Computed values

compound; space group; system; measured; functional; remark; result
MgZnO2; P3m1; -; -; PET-MAD-S 1.6 (machine-learned potential); -; average volume per atom 12 Å3/atom
TiNbSi₄; F222, No. 22; point defect Zr_{Ti}, Zr doping level: 25%; -; GGA-PBEsol; -; density of states within about 0.4 eV of the Fermi energy 0.267 states/eV per atom
(0001) dhcp aluminum surface; -; film thickness 6.9 Å; Al (Fm-3m): work function 4.08 eV (approximate, electrode metal); GGA-PBE; -; work function φ 3.7 eV
(112̄0) Mg₄SSe₃ surface; P6̄m2, No. 187; film thickness 11.1 Å; -; GGA-PBEsol; -; VBM depth below vacuum 5.4 eV
NiAs-type iron telluride; -; neutral point defect V_{Te}, 32-atom simulation cell, Te-rich chemical potentials; -; GGA-PBE; -; formation energy E_f 2.1 eV
gallium selenide; -; ultrathin sheet; -; HSE; -; electron affinity (EA) 3.3 eV
(001) SiGe surface; C2/c, No. 15; d_slab = 5.6 Å, hydrogen termination; -; GGA-PBE; -; electron affinity (EA) 3.2 eV
TaNbN2; Pmm2; (010) surface, 4.4 Å film; -; PET-OMat-S (machine-learned potential); -; γ_surf 2.6 J m⁻²
beta-hafnium nitride iodide; -; -; -; PBE+D3(BJ); -; electron effective mass m* 1.02 mₑ
(010) ScNbSi₂ surface; Pmc2₁, No. 26; film thickness 5.2 Å; -; GGA-PBE; -; γ_surf 1.9 J m⁻²
BiSbSe2Te; R-3m; sheet, 2 layers; -; PBE+D3(BJ); -; energy of cleavage 0.4 J m⁻²
boron nitride; Fmm2, No. 42; ultrathin sheet, 4-layer; -; optB88-vdW; -; VBM depth below vacuum 5.9 eV
In₂GaSbAs₂; P3m1, No. 156; neutral point defect Asᵢ, supercell of 36 atoms; -; r²SCAN; -; maximum atomic displacement in the host lattice 0.945 Å
HfW; Pm3̄m, No. 221; -; -; GGA-PBE; -; "density of states within about 0.2 eV of the Fermi energy 1.532 states/eV per atom; average Fermi velocity 5.112 10⁵ m/s"
zinc-blende ZnO; -; neutral point defect Oᵢ, supercell of 32 atoms; undoped ZnO (zinc blende, F-43m): band gap 3.27 eV; PBE0@PBE; -; "calculated widest gap in the density of states around EF 3.003 eV; calculated energy of the lowest unoccupied state relative to the highest occupied state 3.003 eV"
(110) CuSnAs₂ surface; I4̄2d, No. 122; film thickness 8.2 Å; -; r²SCAN; -; density of states within about 0.2 eV of the Fermi energy 0.408 states/eV per atom
Mn₃FeRu₂As₃; Amm2, No. 38; -; -; SevenNet-l3i5 (machine-learned potential); -; average volume per atom 14 Å3/atom
Ti₂NiSn; Ama2, No. 40; -; -; PW91; doubtful: it includes the strain energy of another functional's geometry; formation energy per atom -0.2 eV per atom
(100) K₂CdSiSe₄ surface; I4̄, No. 82; film thickness 7.5 Å; -; LDA; -; electron affinity (EA) 3.9 eV
Sb₂SeTe₂; R3̄m, No. 166; -; Sb2SeTe2 (alloy, R-3m): band gap 0.42 eV (98 K, FTIR); LDA; doubtful: the gap is so narrow that the bands may be crossed or inverted; calculated band gap 0.1 eV
(010) Nb₂Se₃ surface; P2₁/m, No. 11; film thickness 6.9 Å; -; GGA-PBE; -; γ_surf 0.7 J m⁻²
Pb₂SnS₂Se; Cm, No. 8; -; -; GGA-PBE; -; bulk elastic modulus 39 GPa
Na₂Zn₃Te₄; P4̄3m, No. 215; -; -; LDA; -; "calculated widest gap in the density of states around EF 0.980 eV; calculated energy of the lowest unoccupied state relative to the highest occupied state 0.980 eV"
TiW₂; Cmmm, No. 65; neutral point defect V_{Ti}, supercell of 36 atoms; -; GGA-PBE; -; maximum atomic displacement in the host lattice 0.103 Å